Computed values

## RuCoNiGe6 (C2/c)
PBE results
volume per atom: 16 A^3/atom

## orthorhombic ZrNiGe2 (Pmn21), +1.5% biaxial strain in the (001) plane, other dimensions held
PBE results
avg. NN distance r_NN: 2.523 Å
shortest bond length from Ni to its first coordination sphere: 2.453 Å
maximum distance from Ni to its first-shell neighbors: 2.506 Å

## Cd2SeTe (R3m)
bond-order (force field) results
volume per atom: 31 A^3/atom

## hexagonal nickel monoantimonide
r2SCAN results
electronic density of states near the Fermi level (within about 0.2 eV): 0.451 states/eV per atom
mean carrier speed at the Fermi energy: 6.611 10⁵ m/s

## monoclinic CdHgCl2Br2 (P21/m)
PET-OMat-S+D3(BJ) (machine-learned potential) results
heat of formation: -1.0 eV per atom

## YMnSb (Pnma)
PBE results
lattice parameter a: 7.462 Å
unit cell dimension b: 4.280 Å
c-axis lattice parameter: 8.324 Å

## trigonal ordered Si0.5Ge0.5 (P-3m1), +0.8% biaxial strain in the (11-20) plane
GFN1-xTB (tight binding) results
remark: without LO-TO splitting
highest optical phonon frequency at Γ: 431 cm-1
experimental value: Si0.5Ge0.5 (diamond-type random alloy, Fd-3m): highest zone-centre phonon = 490 cm⁻¹ (film, 300 K, Raman scattering)

## Y2O2Te (I4/mmm)
PBEsol results
volume per atom: 19 A^3/atom

## monoclinic La2YLuO6 (Pm), -2.4% uniaxial strain along [010]
PBE results
maximum distance from Y to its first-shell neighbors: 2.749 Å
mean strain normal to the load axis: 1.061 %

## trigonal NaAg2Br2I (P3m1)
SevenNet-0 (machine-learned potential) results
volume per atom: 28 A^3/atom

## trigonal ordered CdSe0.25Te0.75 (P3m1), -1% biaxial strain in the (0001) plane
PBE0@PBE results
calculated minimum direct band gap: 1.659 eV

## trigonal Ge2SbScTe5 (P3m1), +2% uniaxial strain along [1-100], other dimensions held
GLLB-SC results
hole conductivity effective mass (directional harmonic mean): 0.161 mₑ